MoMnFeAl in #216, (110) face, 8.2-Å-thick slab by DFT-PBEsol -> mean density of states in a window of roughly ±0.2 eV centred on E_F 0.768 states/eV per atom, spin polarization near the Fermi level -44.79 %, maximum site-projected spin moment 2.580 μ_B
Ba4HfSn3O12 in #166 by DFT (r2SCAN) -> formation enthalpy -2.75 eV/atom
YRuRhSn in F-43m, (110) surface, 4.6 Å film by DFT-PBEsol (remark: doubtful) -> mean density of states in a window of roughly ±0.2 eV centred on E_F 0.766 states/eV per atom
ordered Sc3AsSe1.5S0.5 in #5 by HSE03 -> calculated bandgap energy 0.00 eV
Ta3NbV in #12 by TASK -> mean density of states in a window of roughly ±0.2 eV centred on E_F 1.310 states/eV per atom
Hf2Co2In in #127, (100) face, 10.6-Å-thick slab by HSEsol -> WF 3.60 eV
ReAl12 in Im-3, In substituting for Al, 4.17% In by DFT (r2SCAN) -> unit cell dimension a 7.537 Å, average of the 11 shortest interatomic distances from the doping site 2.879 Å, relative variation of the volume per atom 2.238 %
Pt5NiGeSi2 in #119 by PET-OMat-S (machine-learned potential) -> compression modulus 177 GPa
Ba2RhNi in R3m, neutral Ni-on-Rh antisite, 28-atom cell, from the pure elements by SOGGA (remark: doubtful: it includes the strain energy of another functional's geometry) -> E_form 0.48 eV
Ni4Cu3Al in Pmm2 by mBEEF -> mean density of states in a window of roughly ±0.4 eV centred on E_F 0.741 states/eV per atom
Mg2Au3Ag4 in #12 by DFT-PBEsol -> mean density of states in a window of roughly ±0.4 eV centred on E_F 0.258 states/eV per atom
Ti2PtGe2 in #127 by rev-vdW-DF2 -> mean density of states in a window of roughly ±0.4 eV centred on E_F 0.715 states/eV per atom
Mg4AgCu in #97, (100) face, 16.2-Å-thick slab by PET-OMat-S (machine-learned potential) -> specific surface energy 0.89 J/m²
layered LiCrO2 in #166 by DFT-PBEsol (remark: not the ground state) -> maximum site-projected spin moment 2.394 μ_B [lab value: ordered moment = 2.68 μB (for Cr, give or take 0.13)]
Sc4Rh2CoPd in #166, (10-10) face, 5.2-Å-thick slab by PET-OMat-S (machine-learned potential) -> specific surface energy 1.47 J/m²
MgZnGa2Al2O8 in Imm2, neutral Ga-on-Al antisite, 28-atom cell, from the pure elements by hybrid DFT (HSE06) -> E_form 3.08 eV
HgTl in #221, (110) face, 5.3-Å-thick slab by DFT (r2SCAN) -> ⟨d_NN⟩ 3.317 Å, slab thickness between the outermost nuclei 2.869 Å, shortest interatomic distance 3.317 Å
V4N3 in #139, (100) face, 8.1-Å-thick slab by DFT-PBEsol -> mean density of states in a window of roughly ±0.2 eV centred on E_F 0.788 states/eV per atom
MgCN2 in #122 by HISS -> calculated bandgap energy 6.04 eV
Cu2BiO4 in C2/c, Pb substituting for Bi, 1 in 4 by DFT (r2SCAN) -> mean density of states in a window of roughly ±0.4 eV centred on E_F 0.323 states/eV per atom, spin polarization near the Fermi level 36.85 %, maximum site-projected spin moment 0.366 μ_B
KMnVF6 in P312, (11-20) surface, 5.5 Å film by WC -> maximum site-projected spin moment 4.609 μ_B
YCo4Ga8 in #139 by hybrid DFT (HSE06) -> mean density of states in a window of roughly ±0.4 eV centred on E_F 0.394 states/eV per atom
BaHfSe3 in Cmcm by MACE-MPA-0 (machine-learned potential) -> compression modulus 40 GPa
Zr2TiCu, film, in (110) orientation,, around 11 angstroms thick, outermost copper swapped out for silver by DFT (r2SCAN) -> mean density of states in a window of roughly ±0.2 eV centred on E_F 1.068 states/eV per atom